[SCAN0] BaMgF4 [Cmcm], +3% uniaxial strain along [010], other dimensions held: computed minimum direct band gap = 10.25 eV [experimental value: unstrained BaMgF4 (Cmc21): optical gap 9.5 eV (absorption onset from transmission and excitation spectra)]
[optPBE-vdW] AgBiSe2 [#160]: computed minimum direct band gap = 1.254 eV